Within PET-MAD-S 1.6 (machine-learned potential), the aluminum nitride AlN [Fm3̄m, #225] (+1.6% biaxial strain in the (111) plane) (remark: without LO-TO splitting) is found to have a top zone-centre optical mode of 408 cm-1. Measurements on AlN (F-43m) find a highest zone-centre phonon of 646 cm⁻¹ (film, infrared spectroscopic ellipsometry).

Within MACE-MPA-0 (machine-learned potential), the scandium aluminum oxide Sc₃AlO₆ [R3̄, #148] (remark: without LO-TO splitting) is found to have a top zone-centre optical mode of 708 cm-1.

Within DFT (PBEsol), sulvanite Cu3VS4 [P-43m] (remark: without LO-TO splitting) is found to have a top zone-centre optical mode of 447 cm-1.

the lead titanium manganese oxide Pb₂TiMnO₆ [P4/mmm, #123] was studied in SevenNet-l3i5 (machine-learned potential) (remark: without LO-TO splitting), where its top zone-centre optical mode equals 647 cm-1.

Within rigid-ion Morse (force field), SnGeO₄ [P2₁/c, #14] (-1.6% biaxial strain in the (001) plane) (remark: without LO-TO splitting) is found to have a top zone-centre optical mode of 893 cm-1.

Within MACE-MPA-0 (machine-learned potential), GaLuO3 [R3] (remark: without LO-TO splitting) is found to have a top zone-centre optical mode of 621 cm-1.

Within DFT (r2SCAN), HfZrO4 [P-4m2] (+4.5% shear strain between [001] and [110]) (remark: without LO-TO splitting) is found to have a top zone-centre optical mode of 669 cm-1.

tetragonal GeO₂ (at 3 GPa) was studied in PBEsol+D3(BJ) (remark: without LO-TO splitting), where its top zone-centre optical mode equals 867 cm-1. Experiment gives GeO2 (rutile-type, P42/mnm) at ambient pressure a highest zone-centre phonon of 873 cm⁻¹ (300 K, micro-Raman spectroscopy).